Relaxed structures from a DFT study of Cr on Pb's site in PbSe (Fm-3m)

They can include metastable forms and reference structures, such as a clean host or a free molecule. Learned potentials proposed many of the starting structures, and made any amorphous part.

A periodic cell (CrPb26Se27, charge +1, net moment 3 μB), relaxed in DD-RSH-CAM:
54
Lattice="9.2109 0 -9.2109 0 9.2109 -9.2109 9.2109 9.2109 0" pbc="T T T"
Se 9.231 9.213 -15.741
Pb 6.167 9.21 -15.373
Se 12.286 12.269 -15.355
Se 15.372 15.363 -15.386
Pb 12.3 15.341 -15.335
Se 9.187 6.157 -12.276
Pb 3.06 9.205 -12.264
Se 6.136 9.203 -12.294
Pb 9.224 9.221 -12.31
Se 12.247 9.211 -12.263
Se 9.194 12.256 -12.266
Pb 12.28 12.29 -12.279
Se 15.347 12.259 -12.295
Pb 15.344 15.337 -12.286
Se 12.251 15.362 -12.269
Pb 9.209 3.053 -12.239
Pb 9.221 15.369 -12.232
Se 9.213 2.607 -9.217
Pb 6.186 3.055 -9.22
Pb 12.245 3.054 -9.208
Se 6.153 6.157 -9.237
Pb 9.22 6.201 -9.202
Se 12.255 6.163 -9.199
Se 2.688 9.211 -9.198
Pb 6.113 9.216 -9.21
Se 9.213 9.223 -9.216
Pb 12.319 9.221 -9.222
Se 15.73 9.209 -9.236
Se 6.164 12.255 -9.233
Pb 9.215 12.28 -9.216
Se 12.258 12.262 -9.199
Pb 6.197 15.37 -9.214
Pb 12.249 15.371 -9.212
Se 9.209 15.788 -9.225
Cr 9.21 18.412 -9.217
Se 6.166 3.051 -6.17
Pb 9.222 3.053 -6.185
Se 3.071 6.157 -6.152
Se 9.225 6.161 -6.17
Se 6.17 9.207 -6.177
Se 9.229 12.263 -6.169
Pb 9.225 15.375 -6.182
Pb 3.086 3.084 -6.137
Pb 6.155 6.133 -6.143
Pb 3.076 9.215 -6.139
Pb 9.211 9.215 -6.108
Se 12.286 9.212 -6.149
Pb 6.147 12.287 -6.148
Se 3.046 3.051 -3.055
Pb 6.141 3.078 -3.078
Pb 3.08 6.138 -3.065
Se 6.137 6.148 -3.088
Pb 6.139 9.209 -3.073
Se 9.188 9.207 -2.702

A periodic cell (CrPb26Se27, net moment 4 μB), relaxed in DD-RSH-CAM:
54
Lattice="9.2109 0 -9.2109 0 9.2109 -9.2109 9.2109 9.2109 0" pbc="T T T"
Pb 12.284 12.27 -18.377
Se 9.194 9.207 -15.711
Pb 9.266 12.271 -15.357
Se 12.245 12.273 -15.394
Se 15.315 15.35 -15.407
Pb 6.227 9.22 -15.341
Pb 12.332 15.361 -15.311
Se 9.16 6.145 -12.336
Se 6.098 9.204 -12.325
Se 12.21 9.203 -12.307
Se 9.161 12.261 -12.333
Se 15.301 12.265 -12.334
Se 12.229 15.351 -12.322
Pb 9.257 3.081 -12.2
Pb 6.188 6.146 -12.242
Pb 12.321 6.152 -12.231
Pb 3.09 9.22 -12.204
Pb 9.243 9.216 -12.23
Pb 6.19 12.29 -12.242
Pb 12.32 12.287 -12.23
Pb 9.255 15.353 -12.207
Se 9.172 3.004 -9.256
Se 6.093 6.147 -9.265
Se 15.612 9.206 -9.253
Se 6.096 12.26 -9.264
Se 9.169 15.402 -9.259
Pb 6.231 3.081 -9.173
Pb 9.259 6.079 -9.172
Se 12.233 6.14 -9.249
Pb 3.072 6.169 -9.167
Se 2.704 9.207 -9.233
Pb 6.209 9.214 -9.188
Se 9.208 9.204 -9.224
Pb 12.343 9.22 -9.176
Se 12.236 12.268 -9.247
Pb 9.264 12.357 -9.168
Pb 6.225 15.354 -9.175
Se 6.106 3.056 -6.194
Se 3.031 6.138 -6.185
Se 9.178 6.138 -6.194
Se 6.122 9.203 -6.213
Se 12.237 9.207 -6.191
Se 9.18 12.269 -6.19
Pb 3.124 3.079 -6.098
Pb 0.054 6.17 -6.147
Pb 6.202 6.15 -6.11
Pb 3.095 9.22 -6.128
Pb 9.256 9.219 -6.086
Pb 6.202 12.286 -6.11
Se 3.02 3.056 -3.11
Se 6.089 6.142 -3.125
Pb 6.198 9.218 -3.021
Se 9.172 9.205 -2.831
Cr 9.188 9.214 -0.027

A periodic cell (CrPb26Se27, charge -1, net moment 5 μB), relaxed in DD-RSH-CAM:
54
Lattice="9.2109 0 -9.2109 0 9.2109 -9.2109 9.2109 9.2109 0" pbc="T T T"
Pb 12.296 12.26 -18.373
Se 9.198 9.209 -15.597
Pb 6.225 9.214 -15.36
Pb 9.267 12.258 -15.354
Se 12.249 12.273 -15.386
Se 15.328 15.351 -15.41
Pb 12.34 15.358 -15.301
Pb 6.181 6.143 -12.252
Se 9.162 6.144 -12.321
Se 6.097 9.206 -12.338
Pb 9.215 9.213 -12.303
Se 12.226 9.206 -12.307
Pb 6.183 12.292 -12.252
Se 9.162 12.261 -12.322
Se 15.303 12.264 -12.339
Se 12.231 15.353 -12.309
Pb 9.251 3.051 -12.192
Pb 12.316 6.152 -12.23
Pb 3.084 9.217 -12.205
Pb 12.318 12.285 -12.231
Pb 9.254 15.38 -12.197
Se 6.109 6.14 -9.268
Se 15.416 9.202 -9.268
Se 6.107 12.263 -9.27
Se 9.17 15.763 -9.257
Se 9.178 2.647 -9.25
Pb 6.234 3.046 -9.182
Pb 3.085 6.181 -9.159
Pb 9.259 6.201 -9.17
Se 12.226 6.153 -9.239
Cr 0.019 9.208 -9.212
Se 2.904 9.212 -9.227
Pb 6.101 9.212 -9.219
Se 9.173 9.213 -9.248
Pb 12.38 9.218 -9.157
Pb 9.264 12.24 -9.166
Se 12.225 12.27 -9.24
Pb 6.226 15.381 -9.18
Se 6.115 3.055 -6.203
Se 3.039 6.141 -6.174
Se 9.186 6.153 -6.201
Se 6.115 9.204 -6.201
Se 12.251 9.204 -6.167
Se 9.185 12.266 -6.199
Pb 3.128 3.075 -6.091
Pb 6.199 6.15 -6.117
Pb 0.059 6.181 -6.141
Pb 3.109 9.217 -6.11
Pb 6.198 12.284 -6.116
Pb 9.275 9.218 -6.047
Se 3.016 3.058 -3.099
Se 6.092 6.142 -3.126
Pb 6.166 9.215 -3.053
Se 9.162 9.203 -2.945

A periodic cell (CrPb26Se27, charge +4), relaxed in DD-RSH-CAM:
54
Lattice="9.2109 0 -9.2109 0 9.2109 -9.2109 9.2109 9.2109 0" pbc="T T T"
Se 12.293 12.28 -15.37
Pb 9.22 6.173 -15.298
Se 9.208 9.192 -15.287
Pb 12.265 9.234 -15.323
Pb 9.214 12.207 -15.283
Pb 12.293 15.3 -15.348
Se 15.344 15.377 -15.349
Pb 9.206 9.21 -12.389
Se 12.378 9.177 -12.379
Se 9.23 6.125 -12.25
Se 6.186 9.175 -12.282
Pb 15.323 9.247 -12.264
Se 9.213 12.306 -12.265
Pb 12.321 12.28 -12.316
Se 15.372 12.283 -12.288
Pb 9.24 15.343 -12.264
Pb 15.355 15.303 -12.285
Se 12.297 15.369 -12.291
Se 2.783 9.18 -9.38
Se 9.205 2.207 -9.217
Se 12.251 6.118 -9.232
Se 6.119 6.159 -9.202
Pb 15.306 6.181 -9.206
Pb 9.179 6.266 -9.182
Pb 6.163 9.226 -9.188
Pb 12.382 9.208 -9.202
Se 15.28 9.196 -9.206
Pb 9.192 12.138 -9.2
Pb 3.078 12.244 -9.239
Pb 15.272 12.215 -9.223
Se 6.133 12.295 -9.223
Se 12.258 12.3 -9.211
Pb 12.282 15.337 -9.232
Se 9.209 16.139 -9.201
Se 9.107 9.198 -9.112
Pb 6.182 0.03 -6.184
Se 6.168 3.068 -6.166
Se 3.053 6.152 -6.171
Pb 9.189 9.228 -6.172
Se 12.282 9.175 -6.187
Pb 6.13 6.099 -6.129
Se 9.198 6.168 -6.122
Se 6.106 9.165 -6.104
Pb 6.138 12.264 -6.135
Se 9.228 12.3 -6.136
Pb 12.287 12.276 -6.149
Pb 3.19 0.032 -3.183
Se 3.061 3.07 -3.065
Pb 6.142 3.069 -3.085
Pb 3.109 6.087 -3.111
Se 6.17 6.158 -3.058
Pb 9.233 12.254 -3.095
Se 9.379 9.185 -2.785
Cr 9.643 9.202 -0.439

A periodic cell (CrPb26Se27, charge +4, net moment 2 μB), relaxed in DD-RSH-CAM:
54
Lattice="9.2109 0 -9.2109 0 9.2109 -9.2109 9.2109 9.2109 0" pbc="T T T"
Se 9.219 9.2 -15.715
Se 12.279 12.284 -15.362
Se 15.354 15.334 -15.355
Pb 15.36 18.414 -15.36
Pb 9.238 9.204 -12.354
Se 9.224 6.138 -12.27
Pb 6.161 6.15 -12.271
Pb 3.064 9.204 -12.27
Se 6.15 9.201 -12.294
Se 12.279 9.201 -12.279
Pb 6.145 12.249 -12.287
Se 9.219 12.275 -12.267
Pb 12.291 12.253 -12.301
Se 15.367 12.284 -12.287
Se 12.294 15.341 -12.293
Pb 9.232 15.389 -12.239
Se 9.207 2.628 -9.213
Se 6.161 6.139 -9.213
Se 12.264 6.136 -9.221
Pb 3.049 6.174 -9.216
Pb 9.23 6.175 -9.213
Se 2.673 9.2 -9.222
Pb 6.176 9.206 -9.22
Se 9.238 9.206 -9.235
Pb 12.361 9.199 -9.234
Se 15.712 9.203 -9.222
Pb 9.213 12.246 -9.232
Pb 15.382 12.238 -9.221
Se 6.167 12.273 -9.218
Se 12.27 12.272 -9.218
Pb 6.195 15.383 -9.206
Se 9.213 15.772 -9.208
Cr 9.22 18.413 -9.221
Pb 9.201 3.02 -6.197
Se 6.147 3.074 -6.152
Se 3.07 6.126 -6.155
Se 9.21 6.14 -6.165
Pb 3.052 9.201 -6.189
Se 6.167 9.2 -6.172
Pb 9.22 9.202 -6.17
Pb 6.128 12.244 -6.152
Pb 12.268 12.247 -6.162
Se 9.211 12.274 -6.159
Pb 9.218 15.375 -6.176
Pb 6.146 6.155 -6.136
Pb 12.284 6.152 -6.144
Se 12.288 9.2 -6.149
Se 3.076 3.069 -3.076
Pb 3.096 6.148 -3.076
Se 6.159 6.127 -3.074
Pb 6.192 9.206 -3.055
Pb 9.218 12.23 -3.045
Se 9.222 9.205 -2.677
Pb 3.024 3.012 -0.02

A periodic cell (CrPb26Se27, charge +4, net moment 2 μB), relaxed in DD-RSH-CAM:
54
Lattice="9.2109 0 -9.2109 0 9.2109 -9.2109 9.2109 9.2109 0" pbc="T T T"
Pb 15.41 15.397 -18.402
Se 9.206 9.209 -15.737
Pb 9.218 6.172 -15.368
Se 12.272 12.289 -15.363
Se 15.348 15.346 -15.358
Se 9.219 6.142 -12.272
Pb 6.179 6.158 -12.252
Pb 3.077 9.212 -12.285
Se 6.137 9.211 -12.294
Pb 9.227 9.217 -12.298
Se 12.267 9.211 -12.27
Pb 6.148 12.27 -12.283
Se 9.218 12.276 -12.264
Pb 12.277 12.262 -12.311
Se 15.363 12.288 -12.281
Se 12.285 15.346 -12.291
Pb 9.241 15.397 -12.227
Se 9.21 2.648 -9.22
Se 6.159 6.145 -9.213
Se 12.257 6.145 -9.22
Pb 3.062 6.175 -9.209
Pb 9.234 6.191 -9.192
Se 2.706 9.209 -9.22
Pb 6.117 9.218 -9.2
Se 9.212 9.214 -9.214
Pb 12.301 9.208 -9.227
Se 15.731 9.212 -9.212
Pb 9.196 12.244 -9.232
Se 6.168 12.275 -9.215
Se 12.266 12.278 -9.222
Pb 15.37 12.251 -9.221
Se 9.214 15.768 -9.214
Pb 9.19 3.027 -6.202
Se 3.061 6.132 -6.153
Se 9.207 6.146 -6.17
Pb 3.036 9.208 -6.181
Se 6.159 9.21 -6.167
Pb 6.113 12.262 -6.157
Se 9.205 12.277 -6.162
Pb 12.251 12.265 -6.178
Pb 6.141 0 -6.142
Se 6.14 3.075 -6.145
Pb 6.152 6.159 -6.119
Pb 12.282 6.152 -6.147
Pb 9.198 9.207 -6.113
Se 12.287 9.209 -6.139
Se 3.076 3.076 -3.077
Se 6.151 6.131 -3.071
Pb 3.104 6.161 -3.061
Pb 9.211 12.252 -3.058
Pb 6.18 9.216 -3.039
Se 9.217 9.212 -2.713
Pb 3.019 3.025 -0.028
Cr 9.214 9.209 -0.008
